Calculations on Al1 As1 Hf2 Te2 (P$\bar{4}$m2) with GGA-PBE yield an average volume per atom of 23.4 Å³/atom.
With GGA-PBE, we obtain for Cu1 Ga1 S1 Se1 (I2$_1$2$_1$2$_1$) (1 + 1 superlattice) an average volume per atom of 20.8 Å³/atom.
With EAM (force field), we obtain for Au4 Pt1 (R$\bar{3}$m) an average volume per atom of 16.6 Å³/atom.
With GGA-PBEsol, we obtain for WSiGe (P4/mmm) (1 + 1 superlattice) an average volume per atom of 14.2 Å³/atom.
Calculations on Gd2LaYO6 (P3m1) (1 + 1 superlattice) with GGA-PBEsol yield an average volume per atom of 14.2 Å³/atom.
With GGA-PBE, we obtain for As1 Cr1 Nb1 P1 W2 (Pm) (2 + 2 superlattice) an average volume per atom of 15.3 Å³/atom.
With GGA-PBE, we obtain for C1 N1 Nb1 Zr1 (P4mm) (4 + 4 superlattice) an average volume per atom of 11.8 Å³/atom.
With LDA, we obtain for ordered In$_{0.5}$Ga$_{0.5}$BPSb (P3m1) (2 + 2 superlattice) an average volume per atom of 19.8 Å³/atom.
With GGA-PBEsol, we obtain for ordered Cd$_{0.5}$Mg$_{0.25}$Zn$_{0.25}$S$_{0.5}$Se$_{0.5}$ (P3m1) (3 + 3 superlattice) an average volume per atom of 24.5 Å³/atom.
With PET-OMAD-S+D3(BJ) (machine-learned potential), we obtain for WSSe (P-6m2) an average volume per atom of 17.6 Å³/atom.
Calculations on S3 Sn1 Te1 Zr1 (P1) (3 + 3 superlattice) with GGA-PBEsol yield an average volume per atom of 30.7 Å³/atom.
Calculations on Cr1 V1 (P4/nmm) (2 + 2 superlattice) with GGA-PBEsol yield an average volume per atom of 11.9 Å³/atom.
With SevenNet-0+D3(BJ) (machine-learned potential), we obtain for paraelectric LiTaO$_3$ an average volume per atom of 10.7 Å³/atom. Experimentally, LiTaO3 (R3c) has a volume of 10.57 Å³/atom (293 K, diffraction).
With GGA-PBE, we obtain for Ag2Cu2NiPdSn2 (Pm) (3 + 3 superlattice) an average volume per atom of 16.6 Å³/atom.
With rigid-ion Morse (force field), we obtain for ordered Si$_{0.5}$Ge$_{0.5}$O$_2$ (P$\bar{4}$2$_1$m) (2 + 2 superlattice) an average volume per atom of 8.9 Å³/atom.
Calculations on S2 Se2 Sn1 Zr1 (P2/m) (4 + 4 superlattice) with PBE+D3(BJ) yield an average volume per atom of 23.8 Å³/atom.
With r²SCAN, we obtain for Co1 Ni1 P2 (P$\bar{3}$m1) an average volume per atom of 12.0 Å³/atom.
Calculations on PdNiGe2 (Pmc21) with PET-OMat-S (machine-learned potential) yield an average volume per atom of 15.1 Å³/atom.
With GFN1-xTB (tight binding), we obtain for Se2 Zr1 (P$\bar{3}$m1) (remark: doubtful: it relaxed to a cell whose proportions differ from the given one's by over 8%) an average volume per atom of 24.4 Å³/atom.
With WC, we obtain for Cd3ZnS2Te2 (Pm) an average volume per atom of 28.2 Å³/atom.
With PET-OMAD-S (machine-learned potential), we obtain for ordered GaSb$_{0.5}$As$_{0.5}$ (Pmm2) (3 + 3 superlattice) an average volume per atom of 25.5 Å³/atom.
Calculations on ordered ScCd$_{0.5}$Hg$_{0.5}$InC$_2$ (P$\bar{4}$m2) (2 + 2 superlattice) with GGA-PBE yield an average volume per atom of 17.5 Å³/atom.
With GGA-PBE, we obtain for ordered Hf$_{0.5}$Ti$_{0.5}$GeSi (P2) (2 + 2 superlattice) an average volume per atom of 16.1 Å³/atom.
Calculations on ordered PbSnSe$_{0.5}$S$_{0.5}$Te (P4/mmm) (2 + 2 superlattice) with LDA yield an average volume per atom of 28.8 Å³/atom.
With MACE-MPA-0+D3(BJ) (machine-learned potential), we obtain for ordered Hf$_{0.5}$Zr$_{0.5}$Cl$_4$ (P$\bar{1}$) (2 + 2 superlattice) an average volume per atom of 28.1 Å³/atom.
Calculations on Ag1 As1 K2 (Cmcm) with GGA-PBE yield an average volume per atom of 30.9 Å³/atom. Measurements on Ag1 As1 K2 (C2221) find a volume of 29.86 Å³/atom (diffraction).
With GGA-PBE, we obtain for Co1 Fe2 Mn1 (P$\bar{6}$m2) (remark: doubtful) an average volume per atom of 10.7 Å³/atom.
With PET-OMat-S (machine-learned potential), we obtain for ordered Sn$_{0.5}$Si$_{0.5}$C (P6$_3$mc) an average volume per atom of 13.4 Å³/atom.
Calculations on Ba2 O6 Sn1 Ta1 (P4/mmm) (1 + 1 superlattice) with MACE-MPA-0 (machine-learned potential) yield an average volume per atom of 15.0 Å³/atom.
With PET-OMat-S (machine-learned potential), we obtain for ordered CdSe$_{0.5}$Te$_{0.5}$ (P3m1) an average volume per atom of 33.1 Å³/atom.
With GGA-PBEsol, we obtain for ordered Cs$_{0.25}$K$_{0.25}$Na$_{0.5}$Au (Pmmm) (2 + 2 superlattice) an average volume per atom of 25.8 Å³/atom.
Calculations on C1 Mo1 Nb1 Si1 (P3m1) with PET-OMat-S (machine-learned potential) yield an average volume per atom of 13.3 Å³/atom.